Simulation summary

compound	space group	case	experiment	functional	remark	result
SiO2	-	(0001) film, about 7 Å thick, with Se for the outermost O	-	HSE06@PBE	-	calculated band gap 3.45 eV
tetragonal TiZrPb₂O₆	P4mm	substitutional F on the O site (F_{O}) (next to 1 Zr), 1/24 substitution	-	r2SCAN0	-	calculated ε(lowest unoccupied) − ε(highest occupied) 1.472 eV
BN	-	(110) film, about 8 Å thick	-	PBE	-	conduction band minimum below the vacuum level 4.13 eV
NiP2O6	P-31m	neutral H interstitial, 27-atom cell	-	PBEsol	not the ground state	calculated max. energy gap near E_F 1.596 eV; calculated ε(lowest unoccupied) − ε(highest occupied) 0.000 eV
TaNb2WO8	P-1	-	-	PBEsol	doubtful: the cell and its end members may not have kept one structure	formation energy referenced to the C2/m phases of Nb₃WO₈ and Ta₃WO₈ -0.759 meV per atom
rhombohedral InScY₂N₄	R3̄m	(112̄0)-oriented surface, 6.8 Å thick film	-	PBE	-	conduction band minimum below the vacuum level 2.56 eV
orthorhombic Na₅In₃O₄	Pmm2	substitutional Pb on the In site (Pb_{In}) (3-fold site), 16.7% Pb substitution	-	r2SCAN	-	DOS within ~0.4 eV of E_F 0.097 states/eV per atom
tetragonal PbZnCu₂S₄	I4̄	(1 0 0)-oriented surface, 13.9 Å thick film	-	revPBE+D3(BJ)	-	DOS within ~0.2 eV of E_F 0.663 states/eV per atom
GaTe	-	nanosheet	-	PBE	-	conduction band minimum below the vacuum level 3.44 eV
tetragonal SiGeC₂	P4/mmm	-	-	PBE	-	mean atomic volume 9.5 A^3/atom
ZnO	-	(101̄0)-oriented surface, 5.6 Å thick film	ionisation energy 7.82 eV ((10-10) face)	PBE+D3(BJ)	-	ionisation energy 5.89 eV
hexagonal AgSrAs	P6₃/mmc	substitutional Pb on the Ag site (Pb_{Ag}), 1/8 substitution	-	r2SCAN+rVV10	doubtful: it includes the strain energy of another functional's geometry	ΔE_sub 1.69 eV
rhombohedral AlInTe₂	R3̄m	neutral Al antisite on the Te site (Al_{Te}), simulation box of 28 atoms	-	PBE	-	mean radial displacement of the defect's first coordination shell (positive outward) 0.078 Å; largest atomic shift in the host crystal 0.432 Å
Hf2NbN3	Immm	(001) surface, 19.0 Å film	-	PBEsol	-	DOS within ~0.2 eV of E_F 0.402 states/eV per atom
tetragonal BSbO₄	I4̄	(1 0 0)-oriented surface, 7.2 Å thick film	-	PBEsol	-	conduction band minimum below the vacuum level 3.94 eV
NaCl-type NaH	-	-	-	GW (G₀W₀@PBE)	-	calculated band gap 6.08 eV
Mo₄SeS₃Te₄	-	substitutional W on the Mo site (W_{Mo}) (next to 2 S, 1 Se and 3 Te) in a sheet, 1/16 substitution	-	HSE06@PBE	doubtful	ionisation energy 5.97 eV
matteuccite (NaH₃SO₅)	-	substitutional N on the O site (N_{O}) (site 5 of 5), 10% N substitution	-	PBEsol	-	total spin magnetic moment of the cell 1 Bohr magnetons
In2TaSbO8	Cm	-	-	SevenNet-0+D3(BJ) (machine-learned potential)	-	Θ_D (elastic) 308.8 K
trigonal CuI	P3m1	nanosheet, 4 monolayers	CuI (F-43m): ionisation energy 5.2 eV	PBE+D3(BJ)	doubtful	ionisation energy 4.70 eV
trigonal VBiC₂	P3m1	-	-	PBE+D3(BJ)	-	mean atomic volume 15.3 A^3/atom
rhombohedral InSbSTe₂	R3m	substitutional P on the Te site (P_{Te}) (next to 3 Sb), 1/14 substitution	-	r2SCAN+D3(BJ)	-	unit cell dimension a 4.078 Å; cell length c 29.54 Å; average distance from the dopant site to its 3 nearest neighbors 2.594 Å; volume change per atom -1.724 %
Sn₂CuAu	-	(101̄0)-oriented film, thickness ≈ 7 Å	-	PBEsol	-	unit cell dimension a 4.226 Å; lattice parameter b 5.250 Å; average nearest-neighbor distance 2.638 Å; z_max − z_min of the atomic positions 5.673 Å
rhombohedral ReIrLi₂O₆	R3	substitutional Nb on the Re site (Nb_{Re}), 1/4 substitution	-	PET-OMAD-S (machine-learned potential)	-	ΔE_sub -2.92 eV
cubic perovskite CdRbF₃	-	neutral F-site vacancy (V_{F}), 40-atom supercell, elemental reference states	-	r2SCAN	-	E_form 5.41 eV
orthorhombic NiIrSi₂	Pmc2₁	(1 1 0)-oriented surface, 8.7 Å thick film	-	PBE	-	vacuum work function 4.58 eV
HfZrN2	P-3m1	Mo substituting for Hf, 1 in 8	-	PBEsol	-	unit cell dimension a 3.123 Å; cell length c 10.85 Å; average distance from the dopant site to its 6 nearest neighbors 2.223 Å; volume change per atom -0.986 %
orthorhombic AlIn₂P₂Sb	Imm2	-	-	MACE-MPA-0 (machine-learned potential)	-	E_form -0.23 eV atom⁻¹
trigonal Sn₂Ge₃Si₃	P3m1	substitutional In on the Sn site (In_{Sn}) (next to 1 Ge and 3 Si), 25% In substitution	-	r2SCAN0	doubtful	total spin magnetic moment of the cell 0.493 Bohr magnetons; largest single-site spin moment (m_max) 0.120 Bohr magnetons
tetragonal Co₃Fe₂	I4/mmm	-	-	PBE	-	DOS within ~0.2 eV of E_F 0.690 states/eV per atom; spin polarisation in the vicinity of the Fermi level -58.55 %; largest single-site spin moment (m_max) 2.721 Bohr magnetons
tetragonal NiCoFe	I4mm	neutral Co-site vacancy (V_{Co}), 27-atom supercell, elemental reference states	-	PBEsol	-	E_form 1.77 eV
trigonal GeSi₂	P3̄m1	neutral Si-site vacancy (V_{Si}) (next to 1 Ge and 3 Si), simulation box of 24 atoms	-	PBEsol	-	mean radial displacement of the defect's first coordination shell (positive outward) -0.556 Å; largest atomic shift in the host crystal 2.109 Å